DFT results

formula, space group, theory, remark, result, experiment
YInCl4, C2/c, G0W0 with the Bethe-Salpeter equation (from r²SCAN), "estimated for the indirect exciton, with the direct one at 5.06 eV", computed optical gap by G0W0 and the Bethe-Salpeter equation 4.97 eV, -
rubidium cadmium tribromide (RbCdBr3), "P63/mmc, no. 194", G0W0 with the Bethe-Salpeter equation (from r²SCAN), -, computed optical gap by G0W0 and the Bethe-Salpeter equation 4.50 eV; energy of the lowest direct exciton by G0W0 and the Bethe-Salpeter equation 4.50 eV; computed binding energy of the exciton that the optical gap counts 0.58 eV, -
KSr2ScSe4, "Cmmm, no. 65", G0W0 with the Bethe-Salpeter equation (from r²SCAN), -, computed optical gap by G0W0 and the Bethe-Salpeter equation 3.22 eV; energy of the lowest direct exciton by G0W0 and the Bethe-Salpeter equation 3.22 eV; computed binding energy of the exciton that the optical gap counts 0.27 eV, -
LuYTaVO8, "I-4, no. 82", G0W0 with the Bethe-Salpeter equation (from r²SCAN), -, computed optical gap by G0W0 and the Bethe-Salpeter equation 3.93 eV; energy of the lowest direct exciton by G0W0 and the Bethe-Salpeter equation 3.93 eV; computed binding energy of the exciton that the optical gap counts 1.06 eV, -
Cs2MgSiSe4, "I-42m, no. 121", G0W0 with the Bethe-Salpeter equation (from r²SCAN), -, computed optical gap by G0W0 and the Bethe-Salpeter equation 4.09 eV; energy of the lowest direct exciton by G0W0 and the Bethe-Salpeter equation 4.09 eV; computed binding energy of the exciton that the optical gap counts 0.55 eV, -
Lu2Hf4O11, Cm, G0W0 with the Bethe-Salpeter equation (from r²SCAN), "estimated for the indirect exciton, with the direct one at 6.17 eV", computed optical gap by G0W0 and the Bethe-Salpeter equation 5.94 eV, -
K2Ta3Cl9, "C2/m, no. 12", G0W0 with the Bethe-Salpeter equation (from r²SCAN), -, computed optical gap by G0W0 and the Bethe-Salpeter equation 1.53 eV; energy of the lowest direct exciton by G0W0 and the Bethe-Salpeter equation 1.59 eV; computed binding energy of the exciton that the optical gap counts 1.26 eV, -
Ba2MgB6O12, "R-3m, no. 166", G0W0 with the Bethe-Salpeter equation (from r²SCAN), "estimated for the indirect exciton, with the direct one at 7.69 eV", computed optical gap by G0W0 and the Bethe-Salpeter equation 7.43 eV, "Ba2MgB6O12 (R-3): optical gap 6.97 eV (single crystal, UV transmission cut-off)"
anhydrous calcium sulfate (CaSO4), "I41/amd, no. 141", G0W0 with the Bethe-Salpeter equation (from r²SCAN), -, computed optical gap by G0W0 and the Bethe-Salpeter equation 8.72 eV; energy of the lowest direct exciton by G0W0 and the Bethe-Salpeter equation 8.72 eV; computed binding energy of the exciton that the optical gap counts 1.06 eV, -
CaAlBO4, "Pnma, no. 62", G0W0 with the Bethe-Salpeter equation (from r²SCAN), "estimated for the indirect exciton, with the direct one at 7.72 eV", computed optical gap by G0W0 and the Bethe-Salpeter equation 7.43 eV, -
monticellite (calcium magnesium orthosilicate), "Pnma, no. 62", G0W0 with the Bethe-Salpeter equation (from r²SCAN), -, computed optical gap by G0W0 and the Bethe-Salpeter equation 7.26 eV; energy of the lowest direct exciton by G0W0 and the Bethe-Salpeter equation 7.26 eV; computed binding energy of the exciton that the optical gap counts 0.76 eV, -
RbPH2, P21/m, G0W0 with the Bethe-Salpeter equation (from r²SCAN), -, computed optical gap by G0W0 and the Bethe-Salpeter equation 3.29 eV; energy of the lowest direct exciton by G0W0 and the Bethe-Salpeter equation 3.29 eV; computed binding energy of the exciton that the optical gap counts 1.02 eV, -
aluminum orthophosphate (AlPO4), "I-4, no. 82", G0W0 with the Bethe-Salpeter equation (from r²SCAN), -, computed optical gap by G0W0 and the Bethe-Salpeter equation 8.30 eV; energy of the lowest direct exciton by G0W0 and the Bethe-Salpeter equation 8.30 eV; computed binding energy of the exciton that the optical gap counts 1.47 eV, AlPO4 (phase not stated): optical gap 8.1 eV
tetragonal barium molybdate(VI), -, G0W0 with the Bethe-Salpeter equation (from r²SCAN), -, computed optical gap by G0W0 and the Bethe-Salpeter equation 4.52 eV; energy of the lowest direct exciton by G0W0 and the Bethe-Salpeter equation 4.52 eV; computed binding energy of the exciton that the optical gap counts 2.07 eV, "optical gap 4.43 eV (at an unstated temperature, by optical absorption, on a single crystal)"
Sr3Ga4O9, "P-1, no. 2", G0W0 with the Wannier-Mott model (from r²SCAN), with the binding by the Wannier-Mott model, computed optical gap by G0W0 and the Bethe-Salpeter equation 5.02 eV, -
cristobalite-type boron orthophosphate, -, G0W0 with the Bethe-Salpeter equation (from r²SCAN), "estimated for the indirect exciton, with the direct one at 10.24 eV", computed optical gap by G0W0 and the Bethe-Salpeter equation 9.98 eV, -
Rb2CaH4, "I4/mmm, no. 139", G0W0 with the Bethe-Salpeter equation (from r²SCAN), -, computed optical gap by G0W0 and the Bethe-Salpeter equation 5.10 eV; energy of the lowest direct exciton by G0W0 and the Bethe-Salpeter equation 5.10 eV; computed binding energy of the exciton that the optical gap counts 1.05 eV, -
dirubidium selenide (Rb2Se), "P-62m, no. 189", G0W0 with the Bethe-Salpeter equation (from r²SCAN), -, computed optical gap by G0W0 and the Bethe-Salpeter equation 3.11 eV; energy of the lowest direct exciton by G0W0 and the Bethe-Salpeter equation 3.11 eV; computed binding energy of the exciton that the optical gap counts 0.32 eV, -
SrAs2O6, "P-31m, no. 162", G0W0 with the Bethe-Salpeter equation (from r²SCAN), "estimated for the indirect exciton, with the direct one at 6.01 eV", computed optical gap by G0W0 and the Bethe-Salpeter equation 5.70 eV, -
Pb3Mg3(TeO6)(PO4)2, P321, G0W0 with the Bethe-Salpeter equation (from r²SCAN), "estimated for the indirect exciton, with the direct one at 5.41 eV", computed optical gap by G0W0 and the Bethe-Salpeter equation 5.20 eV, band gap 4.96 eV (trigonal)
chalcopyrite AGS, -, G0W0 with the Wannier-Mott model (from r²SCAN), with the Wannier-Mott model standing in for that equation, computed optical gap by G0W0 and the Bethe-Salpeter equation 2.34 eV, band gap 2.73 eV
CsTlCl2, "Fm-3m, no. 225", G0W0 with the Bethe-Salpeter equation (from r²SCAN), "estimated for the indirect exciton, with the direct one at 5.78 eV", computed optical gap by G0W0 and the Bethe-Salpeter equation 5.45 eV, -
ScHCl2, "P63/mmc, no. 194", G0W0 with the Bethe-Salpeter equation (from r²SCAN), -, computed optical gap by G0W0 and the Bethe-Salpeter equation 4.42 eV; energy of the lowest direct exciton by G0W0 and the Bethe-Salpeter equation 4.45 eV; computed binding energy of the exciton that the optical gap counts 0.64 eV, -
LiAlSeBr2, "C222, no. 21", G0W0 with the Bethe-Salpeter equation (from r²SCAN), -, computed optical gap by G0W0 and the Bethe-Salpeter equation 5.31 eV; energy of the lowest direct exciton by G0W0 and the Bethe-Salpeter equation 5.38 eV; computed binding energy of the exciton that the optical gap counts 0.75 eV, -